{"formula": "B1 HfN", "xc": "MS2", "heat of formation [eV per atom]": -1.85, "observed": "formation enthalpy -88.2 kcal/mol, or -1.91 eV/atom (B1, 298 K)"}
{"formula": "PtNiSi₂", "sg": "Pmc2₁", "case": "-4.5% uniaxial strain along [001]", "xc": "PBE", "longest center-to-vertex distance in the Ni coordination polyhedron [Å]": 2.867, "average transverse strain [%]": 1.528}
{"formula": "NiGa₄", "sg": "I4/mmm", "xc": "PBEsol", "unit-cell parameter a [Å]": 3.882, "cell parameter along the c axis [Å]": 10.93, "theoretical density [g/cc]": 6.809, "mean NN distance [Å]": 2.416}
{"formula": "In₅PSb₄", "sg": "R3m", "case": "-2.25% uniaxial strain along [0001]", "xc": "PBE", "remark": "doubtful", "electronic DOS in a window of about ±0.2 eV centered on the Fermi energy [states/eV per atom]": 0.050}
{"formula": "WMoTe₄", "sg": "P2₁/m", "xc": "PBE+D3(BJ)", "heat of formation [eV per atom]": -0.17}
{"formula": "Cu₂ZnSiS₄", "sg": "Pmn2₁", "case": "-3.6% biaxial strain in the (001) plane", "xc": "PBEsol", "avg. in-plane stress (+ = tension) [GPa]": -6.435}
{"formula": "FeRhGe", "sg": "P-62m", "xc": "PBEsol", "magnetization M [μB/atom]": 0.96}
{"formula": "GeSi₃O₈", "sg": "C2", "case": "-2.4% biaxial strain in the (001) plane", "xc": "SCAN", "directionally averaged hole effective mass (harmonic mean) [m₀]": 2.393}
{"formula": "WN", "sg": "P6₃/mmc", "case": "+1.5% biaxial strain in the (0001) plane", "xc": "r²SCAN", "average volume per atom [A^3/atom]": 10.3, "observed": "unstrained WN (P-6m2): volume 10.23 Å³/atom (diffraction)"}
{"formula": "La₂NiZnS₆", "sg": "R-3", "xc": "BLYP", "N(EF) [states/eV per atom]": 0.360}
{"formula": "FeZn₂V₂O₈", "sg": "Cmce", "xc": "PBE+U", "heat of formation [eV per atom]": -2.07}
{"formula": "RbAg₂FeO₃", "sg": "Pnma", "xc": "r²SCAN", "highest spin moment of any atom [μ_B]": 3.870}
{"formula": "β-TaNO", "sg": "P21/c", "case": "-3.6% uniaxial strain along [001]", "xc": "PBE", "minimum optical phonon frequency ω_min at the Γ point (imaginary modes negative) [cm^-1]": 122.2}
{"formula": "Ta₅As₆", "sg": "P6₃/mcm", "xc": "LDA", "electronic DOS in a window of about ±0.4 eV centered on the Fermi energy [states/eV per atom]": 0.504}
{"formula": "MgY₄ScIr₂", "sg": "R-3m", "xc": "LDA", "remark": "doubtful: it includes the strain energy of another functional's geometry", "heat of formation [eV per atom]": -0.34}
{"formula": "Ca3NSb", "sg": "Pm-3m", "xc": "GLLB-SC", "CBM effective mass [m₀]": 0.25}